First-principles data

rhombohedral Cd3Hg2Te5 (space group R3m) (+2% biaxial strain in the (11-20) plane) was studied in Stillinger-Weber (force field), where its volume per atom equals 34.6 A^3/atom. Fe2Se3O12 (space group P21/c) was studied in CHGNet 0.3.0 (machine-learned potential) (remark: not the ground state; without LO-TO splitting), where its ω_max(Γ) equals 807 cm⁻¹. Within rev-vdW-DF2, PtTaF6 (space group C2/m) is found to have a density of electronic states g(E) within roughly 0.2 eV on either side of the Fermi level of 0.498 states/eV per atom. Within PET-OMat-S (machine-learned potential), orthorhombic Ni5Pd5Ta2 (space group Pmmm) (-2% uniaxial strain along [010]) is found to have a total energy per atom referenced to zero strain of 2.685 meV per atom and a uniaxial stress σ (positive in tension) of -3.071 GPa. MnCo7 (space group Fm-3m) was studied in DFT-PBEsol, where its volume per atom equals 10.5 A^3/atom. triclinic As3P5Zn4 (space group P1) was studied in PET-OMat-S+D3(BJ) (machine-learned potential) (remark: without LO-TO splitting), where its ω_max(Γ) equals 450 cm⁻¹. Within r2SCAN+rVV10, orthorhombic CaInRh (space group Pnma) is found to have an E_f of -0.60 eV atom⁻¹. cubic Cu2PbSn3 (space group Pn-3m) was studied in DFT-PBEsol, where its E_f equals 0.06 eV atom⁻¹. orthorhombic SeTi (space group Pnma) was studied in DFT (LDA), where its volume per atom equals 16.4 A^3/atom. In experiments on SeTi (Pnma), the volume is 17.56 Å³/atom (diffraction). ScAuAl (space group P-62c) (+1.6% biaxial strain in the (10-10) plane, other dimensions held) was studied in DFT-HSE06, where its density of electronic states g(E) within roughly 0.4 eV on either side of the Fermi level equals 0.359 states/eV per atom and its direction-averaged in-plane stress σ_ip (positive for tension) equals 3.808 GPa. Within DFT-PBEsol, rhombohedral Pb3Se2Te2Zn (space group R3m) is found to have a volume per atom of 28.2 A^3/atom. Within DFT-r2SCAN, LaW2Si2C (space group P4/mmm) is found to have a volume per atom of 16.4 A^3/atom. tetragonal Al2PSb (space group I-42d) (-2.4% uniaxial strain along [100], other dimensions held) was studied in DFT-HSE06, where its calculated lowest direct band-gap energy E_dir equals 1.841 eV, its direction-averaged hole mass m_h (harmonic mean) equals 0.308 m_0, its total energy per atom referenced to zero strain equals 4.964 meV per atom and its uniaxial stress σ (positive in tension) equals -2.691 GPa. Within DFT-PBEsol, tetragonal AuNi8RhV2 (space group P-4m2) is found to have a density of electronic states g(E) within roughly 0.4 eV on either side of the Fermi level of 1.087 states/eV per atom. orthorhombic O3PbZn2 (space group Immm) was studied in optB88-vdW, where its volume per atom equals 12.9 A^3/atom. orthorhombic Ga2Na2SeTe3 (space group Fmm2) was studied in DFT-PBEsol, where its direction-averaged hole mass m_h (harmonic mean) equals 0.471 m_0.